Calculated properties

Q: What does MACE-MPA-0+D3(BJ) (machine-learned potential) give for tetragonal lithium tantalum oxide (LiTaO3) in P4/mbm?
A: The formation enthalpy is -2.8 eV/atom.
As measured, LiTaO3 (rhombohedral, R3c) has a formation enthalpy of -1416 kJ/mol (powder, 298 K, oxide melt solution calorimetry with thermochemical cycle).

Task: estimate the PET-OMAD-S (machine-learned potential) result for RuIn3 in P42/mnm (+1.5% uniaxial strain along [001]).
Answer: volume per atom 22 Å3/atom

Task: estimate the PBE result for CoAg in R-3m.
Answer: volume per atom 15 Å3/atom

Task: estimate the PBE+U result for trigonal CoB2O4F in P32.
Answer: formation enthalpy -2.3 eV/atom

Task: estimate the PBE result for SnSiGe2 in R3m.
Answer: formation enthalpy 0.1 eV/atom

Task: estimate the PBE result for cubic hafnium manganese germanide (Hf6Mn16Ge7) in Fm-3m.
Answer: lattice constant a 11.81 Å

Task: estimate the HSE06@PBE result for CsTlIF2 in Imm2.
Answer: calculated lowest direct bandgap 2.881 eV

Task: estimate the PBE result for Pb3GeTeSe3 in Cm.
Answer: lattice constant a 8.997 Å, unit-cell edge length b 8.891 Å, lattice parameter c 6.175 Å, density 7.118 g/cm³, average nearest-neighbor distance 2.866 Å and angle β between the conventional lattice vectors a and c 90.14 degrees

Q: What does AM05 give for Na2Cd3Te4 in P-43m?
A: The K0 is 30 GPa.

Task: estimate the MACE-MPA-0 (machine-learned potential) result for tetragonal barium gallium tantalum oxide (Ba2GaTaO6) in P4/mmm (+2.4% biaxial strain in the (100) plane).
Answer: strain energy Es 11.92 meV atom⁻¹ and ⟨σ∥⟩ (tension positive) 5.495 GPa

Task: estimate the PBEsol result for a 2D slab of zirconium tin selenide (ZrSnSe4).
Answer: work function 5.8 eV

Task: estimate the PET-MAD-S 1.6 (machine-learned potential) result for monoclinic Mg4SSeTe2 in Cm.
Answer: volume per atom 29 Å3/atom

Task: estimate the LDA result for titanium nitride (TiN).
Answer: elastic constant C44 179.7 GPa, VRH Poisson's ratio 0.231, vL (polycrystal) 10.38 km s⁻¹, shear sound speed (polycrystalline) 6.144 km s⁻¹ and θD from the mean sound velocity 971.4 K
Experiment gives it a C44 of 163 GPa (cubic), a Poisson's ratio of 0.25, a longitudinal speed of sound of 9.4 km/s (Brillouin scattering), a transverse speed of sound of 5.72 km/s (Brillouin scattering) and a Debye temperature of 636 K (B1, calorimetric, computed per mole of metal atoms, not per mole of all atoms, low-temperature specific heat).

Q: What does PBE give for orthorhombic ordered Zr0.75Hf0.25O2 in Amm2?
A: The calculated lowest direct bandgap is 4.297 eV.

Q: What does PBE give for rhombohedral gold gallium selenide (AuGaSe2) in R3m?
A: The formation enthalpy is -0.3 eV/atom.

Task: estimate the WC result for tetragonal potassium lanthanum vanadium oxide (KLaV2O6) in P4/mmm.
Answer: net magnetic moment μ 0.2 μ_B/atom

Q: What does PBEsol give for rhombohedral Si2CGe in R3m?
A: The formation enthalpy is 0.3 eV/atom.

Task: estimate the PBE result for rhombohedral perovskite AlLaO3 (on the lattice of AlInO3).
Answer: calculated lowest direct bandgap 3.255 eV
In experiments on unstrained AlLaO3 (R-3c), the band gap is 5.6 eV (single crystal, optical measurement).

Task: estimate the MACE-MPA-0 (machine-learned potential) result for Pt2NiCu3 in P-3m1 (+2% biaxial strain in the (0001) plane).
Answer: strain energy Es 10.54 meV atom⁻¹ and ⟨σ∥⟩ (tension positive) 5.976 GPa

Q: What does LDA give for tetragonal copper tin zinc oxide (CuSn2ZnO4) in P4mm?
A: The average DOS within approximately ±0.2 eV of the Fermi level is 0.245 states/eV per atom.

Q: What does SevenNet-l3i5 (machine-learned potential) give for CdInAlO4 in R3m?
A: The elastic constant C44 is 26.83 GPa, the VRH Poisson's ratio is 0.380, the vL (polycrystal) is 5.853 km s⁻¹, the shear sound speed (polycrystalline) is 2.577 km s⁻¹ and the θD from the mean sound velocity is 371.0 K.

Task: estimate the PBE result for trigonal ordered Si0.5Ge0.5 in P3m1 (+1.6% biaxial strain in the (0001) plane).
Answer: strain energy Es 6.327 meV atom⁻¹ and ⟨σ∥⟩ (tension positive) 2.808 GPa

Task: estimate the PBEsol result for orthorhombic intermetallic Ag2CuSn in Pmm2 (-1.6% biaxial strain in the (001) plane).
Answer: lattice constant a 4.521 Å, unit-cell edge length b 5.805 Å, lattice parameter c 5.081 Å, density 9.912 g/cm³, average nearest-neighbor distance 2.800 Å and shortest Sn–neighbor distance in the first coordination shell 2.799 Å

Task: estimate the PBE result for tetragonal chromium iron carbide (Cr2Fe2C) in P4/mmm (-1% uniaxial strain along [001]) (remark: doubtful: the average over energy may be far from the value at the Fermi level itself, and can even change the other way).
Answer: average DOS within approximately ±0.2 eV of the Fermi level 0.907 states/eV per atom